gamma-sodium ferrite; HSE06; V/N 14.0 Å³/atom; vs lab value: NaFeO2 (Pna21): volume = 13.60 Å³/atom (diffraction)
triclinic Au2SbSe3 (P-1, no. 2), without spin polarization; r2SCAN+rVV10; formation energy from the elements -0.11 eV/atom
orthorhombic BaNb2Ni (Cmce, no. 64); r2SCAN (remark: the magnetic order is undecided); largest local moment 0.08 μB; magnetic polarization J 0.00 T; magnitude of the spin polarisation of the Fermi-level density of states 0.00 %
monoclinic Mg3HfO5 (P2/c, no. 13), without spin polarization; r2SCAN; V/N 10.9 Å³/atom
orthorhombic Au2Ga3Al (C2221, no. 20); r2SCAN; V/N 17.9 Å³/atom
Si3BP5 (C222); r2SCAN+rVV10; V/N 17.0 Å³/atom
cubic CuGa2 (Fm-3m, no. 225); r2SCAN; rigidity modulus 35 GPa; modulus of elasticity in tension 93 GPa
monoclinic Ti3MoN5 (P21/m, no. 11); r2SCAN; magnetic moment 0.00 μ_B/atom
monoclinic SrAcFe3O7 (P21, no. 4); r2SCAN+U; V/N 15.2 Å³/atom
hexagonal Rb3Zr2Cl9 (P63/mmc, no. 194); HSEsol; magnetic moment 0.00 μ_B/atom
NaFeAlH6 (P312); r2SCAN; average H2 desorption energy for complete release 0.45 eV per molecule; total releasable H2 content by weight 5.41 %
monoclinic ZrO(CO3) (zirconium oxycarbonate) (C2/m, no. 12); r2SCAN+rVV10; theoretical smallest direct gap 4.12 eV